Task: estimate the PBE result for MnScVZr (#47) (applied [100]–[010] shear of +4.5%) (remark: not the ground state).
Answer: total magnetic moment per atom 1.21 μB/atom

Task: estimate the r2SCAN result for FeNi (#166).
Answer: total magnetic moment per atom 1.72 μB/atom
Experimentally, Fe0.5Ni0.5 (alloy, Fm-3m) has a saturation moment per atom of 1.56 μB (single crystal, 300 K, disordered, volume magnetization).

Q: What does PBE give for Ag2Co3Cu (#156) (-1.6% equibiaxial strain in (0001))?
A: The total magnetic moment per atom is 0.81 μB/atom.

Task: estimate the LDA result for Co2CuRu (#8) (+3% equibiaxial strain in (100)).
Answer: total magnetic moment per atom 0.79 μB/atom

Q: What does PBEsol give for calcite-type VBO3 (R-3c) (-2.4% biaxial strain in the (0001) plane)?
A: The total magnetic moment per atom is 0.40 μB/atom.
Experiment gives unstrained VBO3 (R-3c) a net moment of 0.362 μB/atom (from static magnetisation).

Task: estimate the r2SCAN result for Mn2Co (Fmmm).
Answer: total magnetic moment per atom 1.69 μB/atom

Task: estimate the LDA result for FeMnNiPt (#99) (+1.5% equibiaxial strain in (100)).
Answer: total magnetic moment per atom 0.00 μB/atom

Task: estimate the WC result for Fe6CoNi (P4/mmm).
Answer: total magnetic moment per atom 2.16 μB/atom

Q: What does PBE+U give for Gd2Co3Ge5 (Ibam)?
A: The total magnetic moment per atom is 1.36 μB/atom.

Task: estimate the PBEsol result for Ge2V2Te5 (P-3m1).
Answer: total magnetic moment per atom 0.46 μB/atom

Q: What does LDA give for BeClMnP (#8)?
A: The total magnetic moment per atom is 0.00 μB/atom.

Q: What does PBE give for FeRh3Pb5 (Fmmm)?
A: The total magnetic moment per atom is 0.23 μB/atom.

Task: estimate the r2SCAN+D3(BJ)-ATM result for NbS2Se2V (#156).
Answer: total magnetic moment per atom 0.15 μB/atom

Task: estimate the PBE+U result for pyrochlore Mn2O7Y2.
Answer: total magnetic moment per atom 0.55 μB/atom
Experiment gives it a saturation moment per atom of 0.4818 μB (powder, 5 K, magnetization versus field).

Q: What does PBEsol give for CrNO4 (#63)?
A: The total magnetic moment per atom is 0.17 μB/atom.

Q: What does r2SCAN give for RuRhCo6 (Pmm2)?
A: The total magnetic moment per atom is 1.43 μB/atom.

Q: What does PBE give for LaTiO3 (lanthanum titanium trioxide) (#156)?
A: The total magnetic moment per atom is 0.20 μB/atom.
As measured, LaTiO3 (phase not stated) has a saturation moment per atom of 0.0014 μB (polycrystal, 4.2 K, weak ferromagnet, approximate value).

Q: What does PW91 give for CoLa2MnSi2 (#115) (+1% equibiaxial strain in (001))?
A: The total magnetic moment per atom is 0.13 μB/atom.

Q: What does AM05 give for HfMnO6Sr2 (#87)?
A: The total magnetic moment per atom is 0.30 μB/atom.

Q: What does PBE give for Ir4CoCu4Al7 (Cmm2) (-2.25% biaxial strain in the (100) plane)?
A: The total magnetic moment per atom is 0.14 μB/atom.

Task: estimate the LAK result for CrFeCuGa (P4mm) (at 16 GPa).
Answer: total magnetic moment per atom 0.00 μB/atom

Task: estimate the PBE result for Co2Fe4Mn (#42).
Answer: total magnetic moment per atom 2.02 μB/atom

Q: What does PBEsol give for B2 CuTi?
A: The total magnetic moment per atom is 0.44 μB/atom.

Q: What does r2SCAN give for Mn3Pd (P-6m2) (remark: doubtful)?
A: The total magnetic moment per atom is 1.05 μB/atom.

Q: What does PBE+U give for C6Gd5Mn2 (#166)?
A: The total magnetic moment per atom is 2.74 μB/atom.

Task: estimate the r2SCAN result for Cd2Co3N2Ni3 (#115).
Answer: total magnetic moment per atom 0.49 μB/atom

Task: estimate the PBE result for AsEuFe2P (#107) (uniaxially strained by -1.6% along [100]).
Answer: total magnetic moment per atom 1.36 μB/atom

Q: What does optB88-vdW give for Mn2RuPtP2 (Pmn21)?
A: The total magnetic moment per atom is 1.00 μB/atom.

Task: estimate the r2SCAN result for melilite-type CoK2O7V2.
Answer: total magnetic moment per atom 0.25 μB/atom

Q: What does HSE06 give for Ca3Mn2O8 (#166)?
A: The total magnetic moment per atom is 0.31 μB/atom.

Q: What does LAK give for HfTiVN3 (C2/m)?
A: The total magnetic moment per atom is 0.27 μB/atom.

Q: What does LDA give for VSnS4 (P2/m) (+1.6% uniaxial strain along [001], other dimensions held)?
A: The total magnetic moment per atom is 0.10 μB/atom.